Calculated properties

Q: What does r²SCAN give for BaMgSi (Pnma)?
A: The V/N is 27.8 Å³ per atom.
As measured, BaMgSi (P4/nmm) has a volume of 27.88 Å³/atom (diffraction).

Task: estimate the HSE result for the neutral point defect Alᵢ in In₄GaAlAs₆ (Pm) (24-atom simulation cell, with respect to the elemental phases) (remark: doubtful: it includes the strain energy of another functional's geometry).
Answer: defect formation enthalpy ΔH_f 2.53 eV